Within HSE, tetragonal Al1 K1 Te2 (space group P42/m) is found to have a computed minimum vertical band gap of 3.123 eV and a hole effective mass (harmonic mean over directions) of 0.938 mₑ. CuNbO3 (space group P21/c) (+1% biaxial strain in the (001) plane) was studied in HSE, where its computed minimum vertical band gap equals 2.012 eV and its median energy of optical transitions equals 5.941 eV. Experiment gives unstrained CuNbO3 (C2/m) a smallest direct gap of 2.09 eV (powder, diffuse reflectance). hexagonal ordered MgW0.5Mo0.5N2 (space group P-6m2) was studied in HSE, where its computed minimum vertical band gap equals 2.307 eV. Within PBEsol+D3, CuPS3 (space group P42/mnm) is found to have a computed minimum vertical band gap of 1.267 eV. Experimentally, it has a band gap of 2.2 eV (298 K, UV-vis diffuse reflectance). orthorhombic AgC2N3 (silver(I) dicyanamide) (space group Pnma) (+1.5% (001) biaxial strain) was studied in r²SCAN, where its computed minimum vertical band gap equals 4.036 eV. Within HSE, orthorhombic Br2 C1 O4 (space group Pna21) is found to have a computed minimum vertical band gap of 3.465 eV and a hole effective mass (harmonic mean over directions) of 3.569 mₑ. monoclinic Hf1 In2 Mg1 N4 (space group P2/m) was studied in SOGGA, where its computed minimum vertical band gap equals 2.036 eV. Within HSE, rhombohedral Cl6 Ge1 Pb2 (space group R-3m) is found to have a computed minimum vertical band gap of 3.624 eV and a hole effective mass (harmonic mean over directions) of 1.713 mₑ. monoclinic SiSe2 (silicon(IV) selenide) (space group P21/c) was studied in PBE0, where its computed minimum vertical band gap equals 4.188 eV. Within HSE, trigonal As1 Ga5 In1 Sb5 (space group P3m1) (+2.4% axial strain along [0001] at fixed cross-section) is found to have a computed minimum vertical band gap of 0.380 eV. tetragonal ordered Cs0.5Rb0.5PbBr3 (space group P4/mmm) (shear strain of +3.6% between the [110] and [001] directions) was studied in DD-RSH-CAM (remark: doubtful: the k-points may have missed a band edge, or a crossing of bands), where its computed minimum vertical band gap equals 2.896 eV. SrPbMo2O8 (space group I-4) (-1.6% uniaxial strain along [001]) was studied in GGA-PBEsol, where its computed minimum vertical band gap equals 3.183 eV.